First-principles data

compound  symmetry  observed  method  calculated band gap [eV]
PtGeS  Pca2₁  -  HSE  1.37
ZrTe₇Se₈O₃₂  P1  -  r²SCANh  4.21
AgHg₂BSe₄  I4̄2m  -  G0W0 with spin-orbit coupling  0.72
Zn₂TaN₃  Cmc2₁  Zn2TaN3 (alloy, P63mc): band gap = 2.4 eV (film, UV-Vis absorption)  DD-RSH-CAM with spin-orbit coupling  4.02
SrCuSF  P4/nmm  band gap = 3.1 eV  r²SCAN  2.04
Sc₂CuGa₈  P4/mmm  -  BEEF-vdW  0.00
Zr3GaC2  P63/mmc  -  HSE  0.00
CdSn₂O₅  Cmcm  -  HSE  2.14
K₃Mg₂F₇  I4/mmm  -  HSE  9.12
NbSi₃₁  Cm  -  HSE  0.84
AgCd₂InSe₄  I4̄2m  -  DD-r²SCANH with spin-orbit coupling  1.35
ordered Hg₀.₀₆₂₅Cd₀.₄₃₇₅Zn₀.₅Te₀.₇₅Se₀.₂₅  P1  -  HSEsol  1.56